{"formula": "Ba3SrSn2O6", "sg": "P-3m1", "xc": "HSE", "calculated smallest direct gap [eV]": 3.075}
{"formula": "AuCN", "sg": "P6mm", "xc": "HSE06+D3", "calculated smallest direct gap [eV]": 2.934, "hole mass (harmonic mean over directions) [m_e]": 1.635, "median energy of the optical transitions [eV]": 7.159}
{"formula": "barium strontium magnesium telluride (BaSr2MgTe4)", "sg": "P2/m, monoclinic", "xc": "GGA-PBEsol", "calculated smallest direct gap [eV]": 1.337}
{"formula": "potassium sodium thorium chloride (KNaThCl6)", "sg": "Cm, monoclinic", "xc": "HSE", "calculated smallest direct gap [eV]": 6.651, "hole mass (harmonic mean over directions) [m_e]": 3.938}
{"formula": "Cd3Hg2S4Te", "sg": "Imm2, orthorhombic", "xc": "HSE", "calculated smallest direct gap [eV]": 0.747}
{"formula": "Y2SSe2", "sg": "R3m, rhombohedral", "xc": "r2SCAN+D3(BJ)", "calculated smallest direct gap [eV]": 2.942}
{"formula": "chalcopyrite CuGaS2", "sg": "I-42d", "measured": "band gap 2.38 eV (chalcopyrite, 298 K)", "xc": "GW (G₀W₀@r2SCAN)", "calculated smallest direct gap [eV]": 1.679}
{"formula": "Rb2TeCl4Br2", "sg": "I4/mmm, tetragonal", "case": "uniaxial [110] strain of -1.6%", "xc": "RS-DDH", "calculated smallest direct gap [eV]": 4.216}
{"formula": "intermetallic Cs2AuBi", "sg": "Cmcm, orthorhombic", "xc": "HSE", "calculated smallest direct gap [eV]": 1.296}
{"formula": "Sr3CdO4", "sg": "Pm-3m", "xc": "evGW@r2SCAN", "calculated smallest direct gap [eV]": 2.619}
{"formula": "strontium zinc oxide (SrZnO2)", "sg": "R-3m, rhombohedral", "measured": "SrZnO2 (Pnma): band gap 3.95 eV (nanostructure, optical absorption edge)", "xc": "DSH", "calculated smallest direct gap [eV]": 5.860}
{"formula": "C6H10O6", "sg": "C2, monoclinic", "case": "P = 2 GPa", "xc": "evGW0@r2SCAN", "calculated smallest direct gap [eV]": 8.361}